We ran r2SCAN on Ir₃Ta [I4/mmm] and found that its D(E) averaged from about 0.2 eV below to about 0.2 eV above E_F is 0.513 states/eV per atom, its G_VRH is 209.8 GPa, its VRH Young's modulus is 523.6 GPa, its structural energy difference relative to the Pm3̄m form is 78.95 meV per atom, its ν_H is 0.247 and its longitudinal sound speed in the polycrystalline material is 5.436 km s⁻¹.
We ran LDA on NbTl₃O₄ [I4̄2m] (remark: without LO-TO splitting) and found that its highest optical phonon frequency at Γ is 798 cm^-1.
We ran PET-OMat-S (machine-learned potential) on AgTi [Fd3̄m] and found that its ΔE relative to the R3̄m configuration is 117.4 meV per atom.
We ran PBEsol on IrTa₂O₆ [P3̄m1] and found that its bulk modulus is 272 GPa.
When UCaSi₄ [Cm] is calculated with SevenNet-0 (machine-learned potential) (remark: not the ground state), the heat of formation is -0.35 eV atom⁻¹.
When Bi₂Li₂O₂SSe [P4mm] is calculated with r²SCAN+D3(BJ), the cell volume per atom is 16.7 Å^3/atom.
When Heusler AlCo₂Nb (under 4 GPa) is calculated with PBEsol, the lattice parameter along the a axis is 5.854 Å, the ρ is 7.870 g/cm3, the mean nearest-neighbor separation is 2.535 Å, the minimum distance from Co to its nearest neighbors is 2.535 Å, the maximum distance from Co to its first-shell neighbors is 2.535 Å and the (V − V_0)/V_0 is -1.815 %. In the lab, AlCo2Nb (Fm-3m) at ambient pressure shows a = 5.94 Å.
When AgCoLa₂ [P2₁/m] (+0.75% uniaxial deformation along [010]) is calculated with PBEsol+DMFT, the calculated band-gap energy is 0.00 eV.
We ran WC on BiCoRh₂ [I4/mmm] and found that its D(E) averaged from about 0.2 eV below to about 0.2 eV above E_F is 0.566 states/eV per atom, its average Fermi velocity is 3.696 10⁵ m/s, its spin polarization P close to the Fermi level is -13.90 %, its largest single-site spin moment (m_max) is 1.630 Bohr magnetons, its magnetocrystalline anisotropy energy (MAE, easy axis positive) is 0.143 meV per atom and its K_u is 1.495 MJ/m³.
When ordered Hg₀.₄Cd₀.₆Se₀.₈Te₀.₂ [Imm2] ((100) biaxial strain, ε = -1%) is calculated with PBEsol, the calculated band-gap energy is 0.00 eV.
We ran PET-OMAD-S (machine-learned potential) on ordered Rb₁.₅K₀.₅ZnPb [Pm] and found that its G_VRH is 6.48 GPa, its VRH Young's modulus is 16.31 GPa, its ν_H is 0.259, its longitudinal sound speed in the polycrystalline material is 2.106 km s⁻¹, its transverse acoustic velocity v_T in polycrystalline form is 1.202 km s⁻¹ and its Debye temperature (elastic) is 117.3 K.
We ran r2SCAN on Ni₃Fe₂Mn₂ [Imm2] (remark: doubtful) and found that its cell volume per atom is 12.0 Å^3/atom.
We ran TASK on NaAg3TiTe4 [P-43m] and found that its average electron effective mass is 2.22 m_e.
We ran LDA on CoPt2Cu3 [Pmmm] and found that its calculated band-gap energy is 0.00 eV.
When Sn₂AgLaMg [I4̄m2] is calculated with TPSS, the heat of formation is -0.48 eV atom⁻¹.
When ZrGeO4 [I41/a] is calculated with GLLB-SC, the average electron effective mass is 0.90 m_e.
We ran EAM (force field) on Ag₃Au [Pmm2] and found that its bulk modulus is 110 GPa.
When Ba₅Si [P4/mmm] is calculated with PBEsol, the D(E) averaged from about 0.2 eV below to about 0.2 eV above E_F is 1.387 states/eV per atom, the G_VRH is 6.67 GPa, the VRH Young's modulus is 16.85 GPa, the second-order elastic constant C11 is 26.55 GPa, the second-order elastic constant C12 is 9.09 GPa and the second-order elastic constant C13 is 6.23 GPa.
We ran PBEsol on Mn2SiGe [P21] (-0.8% biaxial strain in the (001) plane) and found that its lattice parameter along the a axis is 4.519 Å, its lattice parameter b is 4.518 Å, its unit-cell edge length c is 4.581 Å, its ρ is 7.479 g/cm3, its mean nearest-neighbor separation is 2.298 Å and its minimum distance from Ge to its nearest neighbors is 2.323 Å.
When CdHgMgS₃ [P3m1] (with the lattice vectors of MgHgZnS₃) is calculated with HSE06@PBE, the calculated lowest direct band-gap energy E_dir is 1.883 eV.
We ran HSE06 on Pb₇S₅Se₂ [C2/m] and found that its calculated lowest direct band-gap energy E_dir is 0.830 eV.
We ran SCAN+rVV10 on Nb₉Ta₂ [C2/m] (+4.5% uniaxial deformation along [001]) and found that its calculated band-gap energy is 0.00 eV.
When In3GaAs2Sb2 [Pmm2] is calculated with HSE06, the calculated lowest direct band-gap energy E_dir is 0.176 eV.
When Sc₃Sb₂Te [C2/m] (C2/m site ordering) is calculated with r2SCAN, the cell volume per atom is 25.6 Å^3/atom.
We ran GAM on GaAl3P4 [Pmm2] and found that its cell volume per atom is 20.5 Å^3/atom.
When CoMoW [Imm2] is calculated with PBEsol, the transverse acoustic velocity v_T in polycrystalline form is 1.883 km s⁻¹ and the Debye temperature (elastic) is 264.7 K.
We ran HSE06 on Ga₂Zn₂YCa [P3̄m1] and found that its calculated band-gap energy is 0.00 eV.
When NbSc₂LiO₆ [P2₁/c] is calculated with SevenNet-0 (machine-learned potential), the cell volume per atom is 11.5 Å^3/atom.
We ran r²SCAN+rVV10 on RhTeBr [R3m] and found that its heat of formation is -0.64 eV atom⁻¹.
When Pd5Ag [C2/m] is calculated with PBEsol, the cell volume per atom is 14.9 Å^3/atom.
We ran ωB97X on C₁₄N₂H₆SeS [P1] (under 3 GPa) and found that its calculated band-gap energy is 6.61 eV.
We ran r2SCAN on InAl3AsSb3 [R3m] and found that its cell volume per atom is 29.2 Å^3/atom.